First-principles data

Crystal; Space group; System; expt.; Method; Volume [Å³ per atom]
niobium gallium carbide (Nb5Ga2C3); R-3m; -; -; PET-OMat-S (machine-learned potential); 14
Na2PbI4; P2/m; -; -; PBEsol; 38
Ti3SbO2; P-3m1; external pressure of 9 GPa; -; SOGGA11; 13
MgTe; I4/m; -; MgTe (P63mc): volume = 32.42 Å³/atom (diffraction); SevenNet-l3i5 (machine-learned potential); 32
Mn-Fe compound Mn13Fe3; Amm2; -2.4% equibiaxial strain in (100); -; SevenNet-0 (machine-learned potential); 11
W-Co compound WCo7; I4/mmm; -; -; PBEsol; 11
K3SiH7; P4/mbm; -; -; PBEsol; 13
SiS2; Pa-3; -; SiS2 (I-42d): volume = 21.34 Å³/atom (diffraction); r2SCAN+D3(BJ); 15